Q: What does r2SCAN+rVV10 give for ordered Cd₀.₇₅Zn₀.₂₅S (space group No. 121)?
A: The heat of formation is -0.8 eV/atom.

Task: estimate the r2SCAN+D4 result for Ge5Si7As2 (space group P3m1).
Answer: heat of formation 0.0 eV/atom

Q: What does r2SCAN+U give for CsMnCrF₇ (space group No. 5)?
A: The heat of formation is -3.0 eV/atom.

Q: What does r²SCAN give for CdZnSeS (space group No. 160)?
A: The heat of formation is -0.8 eV/atom.

Task: estimate the r2SCAN+rVV10 result for PoO(SeO3) (space group Pmc21).
Answer: heat of formation -0.9 eV/atom

Task: estimate the r2SCAN+U result for SrCrF5 (space group C2/c).
Answer: heat of formation -3.6 eV/atom

Q: What does r2SCAN+rVV10 give for Li7MgCu4Ge3Si (space group P-42m)?
A: The heat of formation is -0.3 eV/atom.

Q: What does r2SCAN+U give for Lu₃Mn₅O₁₄ (space group No. 166)?
A: The heat of formation is -2.6 eV/atom.

Q: What does r²SCAN give for Ag₂AuRhS₄ (space group No. 55)?
A: The heat of formation is -0.3 eV/atom.

Experiment gives HfC (Fm-3m) a formation enthalpy of -55 kcal/mol (cubic face-centered).
Task: estimate the r2SCAN+rVV10 result for rock-salt HfC.
Answer: heat of formation -1.1 eV/atom

Q: What does r²SCAN give for Sc₃Si₂Se (space group No. 59)?
A: The heat of formation is -1.2 eV/atom.

Q: What does r2SCAN+U give for La₂CuAlO₆ (space group No. 148)?
A: The heat of formation is -2.9 eV/atom.

Experimentally, NbO2 (I41/a) has a formation enthalpy of -194 kcal/mol (298 K).
Q: What does r²SCAN give for NbO₂ (space group No. 62)?
A: The heat of formation is -2.6 eV/atom.

Q: What does r2SCAN+rVV10 give for Sb₃AsSe₅S (space group No. 156)?
A: The heat of formation is -0.2 eV/atom.

Q: What does r2SCAN+rVV10 give for Ca₂Ti₃O₈ (space group No. 166)?
A: The heat of formation is -3.4 eV/atom.

When Ni2O3 (phase not stated) is measured, the formation enthalpy is -489.5 kJ/mol.
Q: What does r²SCAN give for Ni₂O₃ (space group No. 167)?
A: The heat of formation is -1.1 eV/atom.

Q: What does r²SCAN give for LaSeS (space group No. 14)?
A: The heat of formation is -2.1 eV/atom.

Q: What does r2SCAN+U give for Pb₄Bi₃Fe₂Cr₃O₁₆ (space group No. 156)?
A: The heat of formation is -1.6 eV/atom.

Task: estimate the r²SCAN result for YMg₄Nb₃ (space group No. 123).
Answer: heat of formation 0.0 eV/atom

Q: What does r2SCAN+U give for Ba₂CuMoO₆ (space group No. 139)?
A: The heat of formation is -2.4 eV/atom.

Task: estimate the r²SCAN result for Zr₂Rh₅PtB (space group No. 107).
Answer: heat of formation -0.9 eV/atom

Q: What does r²SCAN give for K₂HgCd₃Te₅ (space group No. 2)?
A: The heat of formation is -0.7 eV/atom.

Q: What does HSE give for CrWO₄ (space group No. 113)?
A: The heat of formation is -2.1 eV/atom.

Task: estimate the r2SCAN+rVV10 result for Bi₂MgO₆ (space group No. 136).
Answer: heat of formation -1.5 eV/atom

Q: What does r²SCAN give for SrCuSi (space group No. 194)?
A: The heat of formation is -0.4 eV/atom.

Task: estimate the r2SCAN+U result for Ta₃V₅O₂₀ (space group No. 1).
Answer: heat of formation -2.7 eV/atom

Q: What does vdW-DF3-opt2 give for HfTe₅ (space group No. 11)?
A: The heat of formation is -0.4 eV/atom.

In the lab, TlAgTe (Pnma) shows a formation enthalpy of -0.217 eV/atom (298 K, EMF).
Task: estimate the r2SCAN+rVV10 result for TlAgTe (space group No. 62).
Answer: heat of formation -0.2 eV/atom

Task: estimate the HSE result for alpha-AgGaO₂ (space group No. 166).
Answer: heat of formation -1.3 eV/atom

Q: What does r²SCAN give for Zn₂AsN₃ (space group No. 36)?
A: The heat of formation is -0.1 eV/atom.

Q: What does HSE give for Cu₂Ga₂Se₃S (space group No. 5)?
A: The heat of formation is -0.7 eV/atom.

Q: What does r2SCAN+rVV10 give for SrDyAuTe3 (space group Pnma)?
A: The heat of formation is -1.4 eV/atom.